Simulation summary

* In2AuP3 [P3m1, trigonal]: PET-OMAD-S (machine-learned potential) volume 24 Å³/atom
* HfW2TiO8 [Cmmm, orthorhombic], +1% [001] uniaxial strain: DFT-r2SCAN volume 11 Å³/atom
* HfTiTaN3 [P3m1, trigonal]: DFT-PBE volume 11 Å³/atom
* CsPbIClBr [Pmmm]: DFT (LDA) volume 40 Å³/atom
* MnFeSe2 [P-3m1, trigonal]: PET-OMat-S (machine-learned potential) volume 16 Å³/atom
* ZnSe [Fm-3m]: r²SCAN+D3(BJ) volume 18 Å³/atom; vs observed: ZnSe (F-43m): volume = 22.55 Å³/atom (diffraction)
* KLiTa2O6 [R3, rhombohedral], (0001) biaxial strain, ε = -1.2%: CHGNet 0.3.0 (machine-learned potential) volume 13 Å³/atom
* BaPSe3 [P21/c]: DFT-PBEsol volume 28 Å³/atom; vs observed: volume = 28.68 Å³/atom (diffraction)